Computed values

## NiGe(OH)6 (P21)
r2SCAN+U results
remark: the magnetic order is undecided
maximum on-site magnetic moment: 1.73 μB
μ0M: 0.00 T
magnetic energy difference ΔE = E_other − EFM (lowest-energy other order): 0.0 meV per magnetic atom

## Fe2TaGa (Fm-3m)
DFT-r2SCAN results
maximum on-site magnetic moment: 1.99 μB
μ0M: 0.00 T
magnitude of the spin polarization at the Fermi level: 0.00 %
magnetic energy difference ΔE = E_other − EFM (lowest-energy other order): -14 meV per magnetic atom

## TiNb3S6 (P63/mcm)
r2SCAN+rVV10 results
remark: the magnetic order is undecided
maximum on-site magnetic moment: 0.77 μB
μ0M: 0.07 T
magnitude of the spin polarization at the Fermi level: 82 %
magnetic energy difference ΔE = E_other − EFM (lowest-energy other order): 1 meV per magnetic atom

## VWSn (P4/nmm)
DFT-r2SCAN results
maximum on-site magnetic moment: 1.39 μB
μ0M: 0.30 T
magnitude of the spin polarization at the Fermi level: 1 %
magnetic energy difference ΔE = E_other − EFM (lowest-energy other order): 6 meV per magnetic atom

## Sr2InRuO6 (P21/c)
DFT-r2SCAN results
maximum on-site magnetic moment: 1.59 μB
μ0M: 0.00 T
magnetic energy difference ΔE = E_other − EFM (lowest-energy other order): -15 meV per magnetic atom

## LaGe (lanthanum monogermanide) (No. 63)
DFT-r2SCAN results
maximum on-site magnetic moment: 0.14 μB
μ0M: 0.00 T
magnitude of the spin polarization at the Fermi level: 0.00 %
magnetic energy difference ΔE = E_other − EFM (lowest-energy other order): -11 meV per magnetic atom

## Ni₃Pd₂ (No. 166)
DFT-r2SCAN results
remark: the magnetic order is undecided
maximum on-site magnetic moment: 1.01 μB
μ0M: 0.00 T
magnitude of the spin polarization at the Fermi level: 0.00 %
magnetic energy difference ΔE = E_other − EFM (lowest-energy other order): -1 meV per magnetic atom

## Ca₃Mn₂(CN₂)₅ (No. 12)
r2SCAN+rVV10 results
maximum on-site magnetic moment: 4.19 μB
μ0M: 0.00 T
magnetic energy difference ΔE = E_other − EFM (lowest-energy other order): -32 meV per magnetic atom

## Co₄Ge₃As (No. 31)
DFT-r2SCAN results
maximum on-site magnetic moment: 0.95 μB
μ0M: 0.00 T
magnitude of the spin polarization at the Fermi level: 0.00 %
magnetic energy difference ΔE = E_other − EFM (lowest-energy other order): -15 meV per magnetic atom

## CoPt₂ (No. 139)
DFT-r2SCAN results
maximum on-site magnetic moment: 2.26 μB
μ0M: 0.76 T
magnitude of the spin polarization at the Fermi level: 45 %
magnetic energy difference ΔE = E_other − EFM (lowest-energy other order): 39 meV per magnetic atom

## GaCr(BO₃)₂ (No. 148)
DFT-r2SCAN results
remark: the magnetic order is undecided
maximum on-site magnetic moment: 2.46 μB
μ0M: 0.41 T
magnetic energy difference ΔE = E_other − EFM (lowest-energy other order): 2 meV per magnetic atom

## BaY₂MnO₅ (No. 62)
r2SCAN+U results
maximum on-site magnetic moment: 3.95 μB
μ0M: 0.00 T
magnetic energy difference ΔE = E_other − EFM (lowest-energy other order): -2 meV per magnetic atom

## NaSr7Cu4(AsO4)7(SO4) (Pm)
r2SCAN+U results
maximum on-site magnetic moment: 0.71 μB
μ0M: 0.00 T
magnetic energy difference ΔE = E_other − EFM (lowest-energy other order): -10.1 meV per magnetic atom

## GdCu₈Cd₃AlSn₃Se₄S₁₂ (No. 6)
DFT-r2SCAN results
remark: the magnetic order is undecided
maximum on-site magnetic moment: 6.95 μB
μ0M: 0.12 T
magnetic energy difference ΔE = E_other − EFM (lowest-energy other order): -1 meV per magnetic atom

## Mn₄SiBi₂ (No. 140)
DFT-r2SCAN results
maximum on-site magnetic moment: 3.70 μB
μ0M: 0.00 T
magnitude of the spin polarization at the Fermi level: 0.00 %
magnetic energy difference ΔE = E_other − EFM (lowest-energy other order): -27.9 meV per magnetic atom

## Pd₁₅Se₂ (No. 51)
DFT-r2SCAN results
remark: the magnetic order is undecided
maximum on-site magnetic moment: 0.46 μB
μ0M: 0.15 T
magnitude of the spin polarization at the Fermi level: 49 %
magnetic energy difference ΔE = E_other − EFM (lowest-energy other order): 0.0 meV per magnetic atom

## GdTiNbO₆ (gadolinium titanium niobate) (No. 30)
DFT-r2SCAN results
maximum on-site magnetic moment: 6.87 μB
μ0M: 0.00 T
magnetic energy difference ΔE = E_other − EFM (lowest-energy other order): -1 meV per magnetic atom

## MgNiIr₄Zn₂ (No. 25)
DFT-r2SCAN results
maximum on-site magnetic moment: 0.75 μB
μ0M: 0.14 T
magnitude of the spin polarization at the Fermi level: 34 %
magnetic energy difference ΔE = E_other − EFM (lowest-energy other order): 10 meV per magnetic atom

## CaFeB₄ (No. 55)
DFT-r2SCAN results
maximum on-site magnetic moment: 1.29 μB
μ0M: 0.00 T
magnitude of the spin polarization at the Fermi level: 0.00 %
magnetic energy difference ΔE = E_other − EFM (lowest-energy other order): -43 meV per magnetic atom

## V2O3 (C2/c)
DFT-HSE06 results
maximum on-site magnetic moment: 1.48 μB
μ0M: 0.00 T
magnetic energy difference ΔE = E_other − EFM (lowest-energy other order): -26 meV per magnetic atom
lab value: ordered moment 1.2 μB (for V, neutron diffraction)

## BaMn₂Co₄Ge₂ (No. 123)
DFT-r2SCAN results
remark: the magnetic order is undecided
maximum on-site magnetic moment: 3.24 μB
μ0M: 0.87 T
magnitude of the spin polarization at the Fermi level: 2 %
magnetic energy difference ΔE = E_other − EFM (lowest-energy other order): 0.0 meV per magnetic atom

## CsHf₁₂B₁₆Bi₇ (No. 156)
r2SCAN+rVV10 results
remark: the magnetic order is undecided
maximum on-site magnetic moment: 0.08 μB
μ0M: 0.02 T
magnitude of the spin polarization at the Fermi level: 3 %

## Al₃TaMo₄O₂₀ (No. 2)
r2SCAN+U results
maximum on-site magnetic moment: 0.74 μB
μ0M: 0.00 T
magnetic energy difference ΔE = E_other − EFM (lowest-energy other order): -1 meV per magnetic atom

## NiPt2 (P-3m1)
DFT-PBEsol results
maximum on-site magnetic moment: 0.84 μB
μ0M: 0.38 T
magnitude of the spin polarization at the Fermi level: 50 %
magnetic energy difference ΔE = E_other − EFM (lowest-energy other order): 15 meV per magnetic atom

## Ba2Sr2NiFeMo2O12 (Pmmm)
DFT-r2SCAN results
maximum on-site magnetic moment: 3.74 μB
μ0M: 0.09 T
magnitude of the spin polarization at the Fermi level: 100 %
magnetic energy difference ΔE = E_other − EFM (lowest-energy other order): -11 meV per magnetic atom

## NaCu2O4 (P2/c)
DFT-r2SCAN results
maximum on-site magnetic moment: 0.29 μB
μ0M: 0.00 T
magnetic energy difference ΔE = E_other − EFM (lowest-energy other order): -3 meV per magnetic atom

## Co₂Zr₂₅Br₄₈ (No. 160)
r2SCAN+rVV10 results
maximum on-site magnetic moment: 1.72 μB
μ0M: 0.00 T
magnetic energy difference ΔE = E_other − EFM (lowest-energy other order): -132 meV per magnetic atom

## Sc₃Al (No. 123)
DFT-r2SCAN results
maximum on-site magnetic moment: 0.72 μB
μ0M: 0.00 T
magnitude of the spin polarization at the Fermi level: 0.00 %
magnetic energy difference ΔE = E_other − EFM (lowest-energy other order): -5 meV per magnetic atom

## Cu₂Ni₂Mo₃O₁₂ (No. 62)
DFT-r2SCAN results
maximum on-site magnetic moment: 1.60 μB
μ0M: 0.00 T
magnetic energy difference ΔE = E_other − EFM (lowest-energy other order): -9 meV per magnetic atom

## Mn₄Ta₂O₉ (No. 165)
r2SCAN+U results
maximum on-site magnetic moment: 4.22 μB
μ0M: 0.00 T
magnetic energy difference ΔE = E_other − EFM (lowest-energy other order): -40 meV per magnetic atom
lab value: ordered moment 4.8 μB (trigonal corundum-derived, for Mn, 1 K, powder neutron diffraction)

## La₄ThAu₂Bi (No. 140)
r2SCAN+rVV10 results
maximum on-site magnetic moment: 0.25 μB
μ0M: 0.13 T
magnitude of the spin polarization at the Fermi level: 30 %
magnetic energy difference ΔE = E_other − EFM (lowest-energy other order): 7 meV per magnetic atom

## Rb₃GdMgHfO₆ (No. 188)
r2SCANh results
remark: the magnetic order is undecided
maximum on-site magnetic moment: 6.88 μB
μ0M: 0.44 T
magnetic energy difference ΔE = E_other − EFM (lowest-energy other order): 0.0 meV per magnetic atom